Sr4PtO6 (R-3c): calculated and measured properties

Lattice constant a: experiment: 9.74 Å (diffraction); 9.748 Å (K4CdCl6 type) | calculated: DFT-PBEsol 9.696 Å
Lattice constant c: experiment: 11.9 Å (K4CdCl6 type, X-ray diffraction) | calculated: DFT-PBEsol 11.86 Å
Volume: experiment: 14.81 Å³/atom (diffraction); 14.81 Å³/atom (diffraction) | calculated: SevenNet-0 (machine-learned potential) 15.34 Å³/atom; DFT-r2SCAN 14.86 Å³/atom; DFT-PBE 15.35 Å³/atom; SevenNet-l3i5 (machine-learned potential) 15.33 Å³/atom; r2SCAN+rVV10 14.67 Å³/atom; DFT-PBEsol 14.54 Å³/atom